LDA predicts that YScIn₂N₄ in P2/m (remark: doubtful) has a harmonic mean of the directional hole effective masses of 0.409 m_e.

In the lab, unstrained ZrO2 (P42/nmc) shows a volume of 11.16 Å³/atom (diffraction). rigid-ion Morse (force field) gives t-zirconia ([001] axis strained uniaxially by -3%) (remark: doubtful: this method may have relaxed the cell to another structure than the given one) a volume per atom of 10.8 Å3/atom.

PBE+rVV10L gives C15 Laves phase BaPd₂ a calculated band gap of 0.00 eV.

PBE predicts that scandium tantalate in Pbcn has a volume per atom of 11.8 Å3/atom.

r²SCAN predicts that Sn2C3Si3 in Cm (+0.75% uniaxial strain along [001]) has a length of lattice vector a of 11.40 angstrom, a unit-cell edge length b of 3.463 angstrom, a unit-cell parameter c of 6.286 angstrom, a ρ of 4.824 g/cm³, an average nearest-neighbor distance of 1.914 angstrom and a minimum first-shell coordination distance d_min of C of 1.540 angstrom.

HSE06@PBE predicts that Ge₃Si₃N₈ in P6̄ has a calculated minimum vertical band gap of 4.481 eV.

PBE+D3(BJ) gives W₃MoS₆Te₂ in Pm a lowest zone-centre optic mode frequency (negative when imaginary) of 27.06 cm-1.

PBE+U gives KYMnO4 in Pbcm a maximum site-projected spin moment of 3.070 Bohr magnetons.

PBE predicts that a sheet of WRe2S3Se3 (+2% biaxial strain in its plane) has a calculated minimum vertical band gap of 0.538 eV.

LDA gives AgCd₂InS₄ in Pmn2₁ (remark: doubtful: it includes the strain energy of another functional's geometry) a formation energy of -0.59 eV/atom.

PBEsol gives anti-Ruddlesden-Popper Ca₄Sb₂O in I4/mmm (biaxially strained by -2% in the (001) plane) a strain-induced change in total energy of 8.259 meV atom⁻¹ and a mean in-plane stress (negative in compression) of -2.687 GPa.

HSE06@PBE gives a freestanding sheet of Hf₂ZrS₂Se₄ (biaxial strain ε∥ = +1%) an electron affinity χ of 4.63 eV.